DFT results

Within DFT-PBEsol, Al3CuSc2 [R-3m] is found to have a K0 of 99 GPa.

Within r2SCAN+rVV10, chalcopyrite GaCuS2 is found to have an atomic volume of 18.4 Å³ per atom. Measurements on it find a volume of 18.75 Å³/atom (diffraction).